Simulation summary

| compound | symmetry | system | method | bulk modulus [GPa] | expt. |
|---|---|---|---|---|---|
| Hf2Zn | I4/mmm | - | r²SCAN | 118 | - |
| NaInSi2O6 | C2/c | - | r²SCAN | 110 | bulk modulus 109 GPa (single crystal, single-crystal X-ray diffraction in a diamond anvil cell to 7.83 GPa) |
| MnNi4Zn3 | I4/mmm | - | r²SCAN | 166 | - |
| Sc2IrIn | Fm-3m | - | r²SCAN | 121 | - |
| Sc4ZrO | R-3m | - | r²SCAN | 81 | - |
| CuGa2(SeO3)4 | P21/c | - | r2SCAN+U+rVV10 | 31 | - |
| tetragonal scheelite BiVO4 | I41/a | - | r²SCAN | 138 | BiVO4 (C2/c): bulk modulus 150 GPa |
| Sc7Ir2S2 | Imm2 | - | r²SCAN | 98 | - |
| telluronevskite (Bi3TeSe2) | - | - | r2SCAN+rVV10 | 34 | - |
| LiSn2Te3 | Immm | - | r2SCAN+rVV10 | 41 | - |
| AcCuOS | P4/nmm | - | r²SCAN | 85 | - |
| γ-Ca2SiO4 | - | - | r2SCAN+rVV10 | 102 | Ca2SiO4 (P21/c): bulk modulus 103 GPa (powder) |
| FeAl2O4 | Fd-3m | - | r²SCAN | 208 | bulk modulus 210.3 GPa (spinel, 298 K, adiabatic, ultrasonic pulse) |
| Sc4GaS3 | I4/mmm | - | r²SCAN | 94 | - |
| Sb2O(SO4)2 | P41212 | - | r²SCAN | 20 | - |
| Mg3Ga2Si2 | Immm | - | r²SCAN | 64 | - |
| Sr2CaTeO6 | P21/c | - | PBEsol | 117 | - |
| Mn2GaGe | P21 | - | r²SCAN | 80 | - |
| Pd8GaGe2 | Immm | - | r²SCAN | 166 | - |
| Dy2Rh3In | P-3m1 | - | r²SCAN | 135 | - |
| VAlB4 | Immm | - | r²SCAN | 220 | - |
| Y3WO7 | Cmcm | - | r2SCAN+U | 163 | - |
| Y2Mo3Ge4 | P21/c | - | r²SCAN | 151 | - |
| Sc2Cu5Ga3 | Cmc21 | - | r²SCAN | 115 | - |
| MgCr4Se8 | F-43m | - | r²SCAN | 51 | - |
| TiNb3C4 | Cmmm | - | PBEsol | 308 | - |
| BaPd3Sb2 | C2/m | - | r2SCAN+rVV10 | 74 | - |
| Fe4Si | I4/m | without spin polarization | r²SCAN | 294 | - |
| Ba2ZnIn7 | P4mm | - | r2SCAN+rVV10 | 45 | - |
| InSb2Te | P4/mmm | - | LDA | 60 | - |
| calcite-type InBO3 | - | - | r²SCAN | 174 | bulk modulus 158 GPa (synchrotron powder XRD in a diamond anvil cell at room temperature) |
| Rb3In2Bi3 | Cmcm | - | r2SCAN+rVV10 | 19 | - |